First-principles data

With DFT-PBEsol, we obtain for CrN (No. 139) (biaxially strained by -2.4% in the (100) plane) a unit-cell parameter c of 3.962 Å, a volumetric mass density of 6.697 g/cm³, an average nearest-neighbour interatomic distance of 1.981 Å, a shortest N–neighbor distance in the first coordination shell of 1.981 Å, a longest N–X distance (X = first-shell neighbor) of 2.033 Å and a perpendicular strain ε$_{⊥}$ along the (100) normal of 1.769 %. In the lab, unstrained CrN (fcc, Fm-3m) shows a density of 6.12 g/cm³.
Calculations on cubic perovskite LiBaF$_{3}$ (sheared by +4.5% between the [110] and [001] axes) with DFT-PBEsol yield a lowest Γ-point phonon frequency excluding acoustic modes (imaginary reported as negative) of 110.4 cm^-1, an average ε$_{∞}$ of 2.683 and a long-wavelength refractive index n$_{∞}$ averaged over polarisation directions of 1.638. Experimentally, unstrained LiBaF3 (Pm-3m) has a refractive index of 1.544 (powder, at 589 nm, grain immersion).
With DFT-PBE, we obtain for Hg (No. 191) a volumetric mass density of 11.04 g/cm³. In the lab, Hg (solid, R-3m) shows a density of 14.193 g/cm³ (234.35 K).
Calculations on a 2D form of HfS$_{3}$ (in-plane ε$_{xx}$ = ε$_{yy}$ = +2.4%) with hybrid DFT (HSE06) yield an electron affinity of 4.48 eV.
Calculations on a sheet of NbTe2 with WC yield a computed bandgap of 0.00 eV.
Calculations on GaAl$_{2}$PAs$_{2}$ (No. 156) (+1% strain along the [0001] axis, no transverse cell relaxation) with DFT-PBEsol (remark: without LO-TO splitting) yield a top zone-centre optical mode of 413 cm^-1.
With DFT-PBEsol, we obtain for ScCu$_{2}$InO$_{4}$ (No. 10) (-3% [100] uniaxial strain) a longest O–X distance (X = first-shell neighbor) of 1.826 Å and a mean transverse strain ε$_{trans}$ of 0.779 %.
Calculations on ScPb$_{2}$TaS$_{6}$ (No. 225) with DFT-PBEsol yield an atomic volume of 22.6 A^3/atom.
With PBE+D3(BJ), we obtain for WSTe (No. 160) (at 1 GPa) (remark: without LO-TO splitting) a top zone-centre optical mode of 395 cm^-1.
With EAM (force field), we obtain for PdNi3 (R-3m) an arithmetic mean of the Voigt and Reuss shear moduli of 59.56 GPa, an aggregate Young's modulus Y (VRH) of 158.1 GPa, an elastic modulus C$_{11}$ of 253.6 GPa, an elastic modulus C$_{12}$ of 113.2 GPa, an elastic modulus C$_{13}$ of 93.73 GPa and an elastic modulus C$_{33}$ of 263.8 GPa.
Calculations on Ti$_{5}$MoAl$_{10}$ (No. 99) with PET-OMat-S (machine-learned potential) yield a compression modulus of 112 GPa.
With GFN1-xTB (tight binding), we obtain for 6H-SiC (biaxially strained by +3% in the (0001) plane) an effective mass of electrons of 0.62 mₑ. Experimentally, unstrained SiC (6H, P63mc) has an electron mass of 0.69 m_e.
Calculations on FeNbS$_{4}$ (No. 6) with rev-vdW-DF2 yield a heat of formation of -0.85 eV atom⁻¹.
Calculations on GaAlAsSb (No. 160) (fixed GaAlPSb cell) with DFT-PBE (remark: without LO-TO splitting) yield a top zone-centre optical mode of 339 cm^-1.
With r2SCAN+D3(BJ), we obtain for SiH (No. 164) (biaxially strained by -1% in the (0001) plane) (remark: doubtful) an orientationally averaged effective hole mass (harmonic average) of 0.288 mₑ.
Calculations on K$_{2}$SrCdSb$_{2}$ (No. 26) with DFT-PBE yield a computed smallest direct gap of 0.417 eV.
Calculations on PbSc2B2Se7 (R32) with DFT (r2SCAN) yield a heat of formation of -0.76 eV atom⁻¹.
With SevenNet-l3i5 (machine-learned potential), we obtain for MgCd2ZnS4 (P3m1) (remark: without LO-TO splitting) a top zone-centre optical mode of 345 cm^-1.
Calculations on B3 AlP with DFT (r2SCAN) yield a heat of formation of -0.75 eV atom⁻¹. When it is measured, the formation enthalpy is -166.5 kJ/mol (single crystal, 298 K).
With SevenNet-l3i5 (machine-learned potential), we obtain for FeNi$_{2}$O$_{3}$ (No. 164) (remark: not the ground state) a compression modulus of 201 GPa.
Calculations on Fe$_{2}$CoNi (No. 123) with DFT (LDA) yield a Fermi-level density of states of 1.214 states/eV per atom, a mean Fermi velocity ⟨v$_{F}$⟩ of 2.834 10⁵ m/s, a DOS spin polarization near E$_{F}$ of -23.37 % and a maximum site-projected spin moment of 2.473 μ_B.
With GFN1-xTB (tight binding), we obtain for MoWS$_{4}$ (No. 187) (remark: doubtful: it relaxed to a cell whose proportions differ from the given one's by over 8%) an atomic volume of 17.3 A^3/atom.
With DFT (LDA), we obtain for W$_{2}$MoGeSi$_{5}$ (No. 42) (biaxially strained by +2.4% in the (001) plane) a lattice parameter along the a axis of 4.633 Å, a lattice parameter b of 13.92 Å, a unit-cell parameter c of 7.768 Å, a volumetric mass density of 8.975 g/cm³, an average nearest-neighbour interatomic distance of 2.570 Å and a shortest Ge–neighbor distance in the first coordination shell of 2.571 Å.
Calculations on wurtzite AlSb with DFT (r2SCAN) yield an elastic modulus C$_{13}$ of 25.81 GPa, an elastic modulus C$_{33}$ of 119.2 GPa, an elastic modulus C$_{44}$ of 25.75 GPa, a Poisson's ratio (Voigt–Reuss–Hill average) of 0.261, a hardness (Vickers, empirical estimate) of 4.802 GPa and an aggregate compressional wave velocity V$_{P}$ of 4.847 km s⁻¹. Experimentally, AlSb (F-43m) has a Poisson's ratio of 0.268 (isotropic average of measured elastic constants), a Knoop hardness of 4 GPa and a longitudinal speed of sound of 4.85 km/s (298 K).
With CHGNet 0.3.0 (machine-learned potential), we obtain for MgMnF$_{4}$ (No. 123) a highest zone-center phonon frequency of the computed cell of 422.6 cm^-1.
With DFT-PBE, we obtain for GeSe (No. 186) an atomic volume of 29.4 A^3/atom. Experiment gives GeSe (Pnma) a volume of 22.57 Å³/atom (diffraction).
Calculations on Nb$_{4}$S$_{5}$Se$_{3}$ (No. 156) (biaxially strained by +1% in the (0001) plane) with DFT (r2SCAN) (remark: doubtful) yield a near-Fermi-level density of states (DOS, window half-width ≈ 0.4 eV) of 0.681 states/eV per atom.
Calculations on AlN (No. 187) with DFT-PBEsol yield a volumetric mass density of 3.829 g/cm³, an average nearest-neighbour interatomic distance of 2.077 Å, a lattice parameter along the a axis of 2.824 Å, a unit-cell parameter c of 2.574 Å and a minimum distance from Al to any other atom of 2.077 Å. As measured, AlN (wurtzite, P63mc) has a density of 3.26 g/cm³ (300 K).
Calculations on Hf$_{3}$ZrCN$_{3}$ (No. 25) with DFT-PBEsol yield a heat of formation of -1.77 eV atom⁻¹.
Calculations on GeSn$_{2}$N$_{4}$ (No. 122) with DFT-PBE yield a lowest Γ-point phonon frequency excluding acoustic modes (imaginary reported as negative) of 84.14 cm^-1.
With PBE+D3(BJ), we obtain for VS2 (P63/mmc) a volumetric mass density of 4.000 g/cm³, an average nearest-neighbour interatomic distance of 2.336 Å, a lattice parameter along the a axis of 3.142 Å, a unit-cell parameter c of 11.18 Å and an average of the 6 shortest interatomic distances from the V site of 2.336 Å.
Calculations on a sheet of HfS2 (on the lattice of TiS2) with HSEsol yield an IP of 6.32 eV.